{"formula": "Gd2O2Te", "sg": "I4/mmm", "case": "on the lattice of La2O2Te", "xc": "DFT (PBE)", "net magnetic moment μ [μ_B/atom]": 2.80}
{"formula": "Mn2SrBaO6", "sg": "P4/mmm, No. 123", "case": "using the BaSrTa2O6 cell parameters", "xc": "DFT (PBEsol)", "net magnetic moment μ [μ_B/atom]": 0.63}
{"formula": "VSe (vanadium monoselenide)", "sg": "P63/mmc, No. 194", "xc": "WC", "remark": "not the ground state", "net magnetic moment μ [μ_B/atom]": 1.11}
{"formula": "VBr2 (vanadium(II) bromide)", "sg": "P-3m1, No. 164", "xc": "DFT (PBEsol)", "remark": "not the ground state", "net magnetic moment μ [μ_B/atom]": 1.00}
{"formula": "MnIr", "sg": "P4/mmm, No. 123", "xc": "rSCAN", "remark": "not the ground state", "net magnetic moment μ [μ_B/atom]": 1.51}
{"formula": "FePdCo2", "sg": "I4/mmm", "case": "+2.4% biaxial strain in the (001) plane, other dimensions held", "xc": "DFT-LDA", "net magnetic moment μ [μ_B/atom]": 1.60}
{"formula": "InMnNi2", "sg": "P4/mmm, No. 123", "experiment": "InMnNi2 (Fm-3m): saturation moment per atom 1.085 μB (low-temperature magnetization)", "xc": "DFT (PBEsol)", "net magnetic moment μ [μ_B/atom]": 1.04}
{"formula": "VSe2", "case": "sheet, +1% biaxial strain in its plane", "xc": "DFT (PBEsol)", "remark": "not the ground state; doubtful", "net magnetic moment μ [μ_B/atom]": 0.12}
{"formula": "CrI3 (chromium triiodide)", "case": "2D sheet", "xc": "HSEsol", "net magnetic moment μ [μ_B/atom]": 0.75}
{"formula": "Ni5Fe2", "sg": "R-3m, No. 166", "case": "-0.75% isotropic strain within the (11-20) plane", "xc": "DFT (r2SCAN)", "net magnetic moment μ [μ_B/atom]": 1.29}
{"formula": "Mn2AlB2 MAB phase", "sg": "Cmmm", "xc": "WC", "net magnetic moment μ [μ_B/atom]": 0.14}
{"formula": "GdNi4C", "sg": "P6/mmm", "xc": "PBE+U", "net magnetic moment μ [μ_B/atom]": 1.17}